Calculated properties

compound; symmetry; case; theory; remark; result; experimental value
BeZnSn2As4; I-4; -; DFT (r2SCAN); -; "calculated density 5.35 g/cc; energy relative to the most stable decomposition products 5 meV per atom; cohesive energy (E_coh) 3.16 eV atom⁻¹"; -
monoclinic PrNdSb4; C2/m; -; DFT (r2SCAN); -; "width of the hyperbolic energy window 0.55 eV; C* (CIE L*C*h) 3; lightness in CIE L*a*b* colour space 71; a* (+ red, − green) 3; b* color value (+ yellow, − blue) 1; minimum plasma energy over polarizations 1.05 eV"; -
tetragonal HfPd5Ge; P4/mmm; -; DFT (r2SCAN); -; volume 16 Å³/atom; -
monoclinic AuCrTe4; P2/m; -; r2SCAN+rVV10; -; volume 28 Å³/atom; -
orthorhombic Ca5In2Sb6; Pbam; -; G0W0 with spin-orbit coupling; -; theoretical bandgap 0.7 eV; band gap = 0.64 eV (orthorhombic)
Sc3RuSi3; C2/m; spin-orbit: if heavy; anisotropic Eliashberg theory in r2SCAN; -; superconducting transition temperature from anisotropic Eliashberg theory in r2SCAN, including any correction for spin-orbit coupling 0.0 K; -
hexagonal Re2N; P6_3/mmc; -; G0W0@r2SCAN; -; "inelastic lifetime τ of 2 eV electrons in the G0W0 approximation 7.4 fs; electron IMFP at 2 eV (G0W0) 2.6 nm; electron IMFP at 5 eV (G0W0) 1.2 nm; hot-hole lifetime at 2 eV (G0W0) 14.4 fs; inelastic mean free path (IMFP) of 2 eV holes from G₀W₀ 6.89 nm"; -
monoclinic LaGaSe2; Pm; -; DFT (r2SCAN); -; bulk modulus B 62 GPa; -
rhombohedral Sc6WO12; R-3; temperature: 300, grain: 20, mass of: Sc, mass: 114.8; Boltzmann equation in r2SCAN, with Sc's mass set to 114.8; -; mean phonon thermal conductivity κph for 20 nm grains at 300 K from the Boltzmann transport equation with r2SCAN force constants and an altered mass for one atomic species 2.21 W/m-K; -
chalcopyrite BeSnAs2; -; -; HSE06+D3; -; formation energy from the elements -0.2 eV atom⁻¹; -
rhombohedral Mn3TeO6; R-3; -; DFT (r2SCAN); -; "thermal-conductivity-weighted median phonon mean free path at 300 K from r2SCAN BTE calculations 26.4 nm; fractional four-phonon contribution to the inverse lifetime of heat-carrying phonons at 300 K from Boltzmann transport theory at the r2SCAN level 9.8 %"; -
rhombohedral CaMg2(AsO4)2; R-3; -; DFT (r2SCAN); -; "calculated density 4.06 g/cc; cohesive energy (E_coh) 4.87 eV atom⁻¹"; -
monoclinic Ag2HgSnSe2S2; C2; -; hybrid DFT (HSE06); with a line 83% as strong at 231 cm⁻¹; ν (strongest IR line, HSE06) 333 1/cm; -
orthorhombic GeSe; Cmcm; -; r2SCAN+D4; -; "fractional four-phonon contribution to the inverse lifetime of heat-carrying phonons at 300 K from Boltzmann transport theory at the r2SCAN level 27.6 %; thermal-conductivity-weighted median phonon mean free path at 300 K from r2SCAN BTE calculations 18.1 nm; ΔκL/κL from natural to isotopically pure composition (r2SCAN+vdW, 300 K) 3.6 %"; -
monoclinic Al2Si2O7; C2/c; -; DFT (r2SCAN); -; "calculated density 3.19 g/cc; energy relative to the most stable decomposition products 8 meV per atom; cohesive energy (E_coh) 6.44 eV atom⁻¹"; Al2Si2O7 (metakaolinite): density = 2.6 g/cm³ (298 K)
triclinic Sc3MoN4; P-1; temperature: 300, grain: 20; DFT (r2SCAN); -; "fractional four-phonon contribution to the inverse lifetime of heat-carrying phonons at 300 K from Boltzmann transport theory at the r2SCAN level 2.0 %; thermal-conductivity-weighted median phonon mean free path at 300 K from r2SCAN BTE calculations 135.2 nm"; -
Cu2CoSiO5; P21; -; r2SCAN+U; -; "calculated density 4.92 g/cc; energy relative to the most stable decomposition products 168 meV per atom"; -
Mg3ZnS4; P-43m; -; Boltzmann equation in r2SCAN+rVV10; -; "relative coherence contribution to the lattice thermal conductivity at 300 K (BTE, r2SCAN) 1.43 %; max-to-min anisotropy ratio of the phonon thermal conductivity at 300 K from r²SCAN BTE calculations 1.00; smallest principal value of the lattice thermal conductivity tensor at 300 K from r²SCAN with van der Waals interactions 17.44 W/m-K; mean relative spectral width of the phonon modes at 300 K from Boltzmann transport theory at the r²SCAN level 0.81 %; BTE-calculated mean phonon thermal conductivity κph at 300 K using the r²SCAN functional 17.44 W/m-K"; -
orthorhombic WSeS; Pnma; -; hybrid DFT (HSE06); -; theoretical bandgap 1.6 eV; WSeS (P3m1): optical gap = 1.9 eV (film, 1 layer, 0 K, photoluminescence)
monoclinic Ni2Mn3O8; C2/m; -; r2SCAN+U; -; "phonon mean free path at 50% cumulative lattice thermal conductivity at 300 K (BTE, r2SCAN+U) 115.2 nm; four-phonon scattering fraction for heat-carrying modes at 300 K from the Boltzmann transport equation with r2SCAN+U 3.0 %"; -
MgBeSi2P4; I-4; -; r2SCAN+rVV10; -; lattice thermal conductivity along the most conductive direction at 300 K (BTE, r2SCAN) 36.78 W/m-K; -
Sc3N2; R-3m; -; DFT (r2SCAN); -; "calculated density 3.80 g/cc; energy relative to the most stable decomposition products 24 meV per atom; cohesive energy (E_coh) 6.07 eV atom⁻¹; density of states at the Fermi level 0.51 per eV per atom"; -
MnGa2S4; I-4; temperature: 300, mass of: S, mass: 79.0; Boltzmann equation in the hybrid HSE06, with S's mass set to 79; without scattering by spins; "lattice thermal conductivity along the b axis at 300 K from the Boltzmann transport equation in HSE06 with the atomic mass of one element changed 7.19 W/m-K; c-axis κL at 300 K (HSE06, phonon BTE, one element's mass modified) 10.13 W/m-K"; -
monoclinic BaGdCl5; C2/c; -; DFT (r2SCAN); -; formation energy from the elements -2.8 eV atom⁻¹; -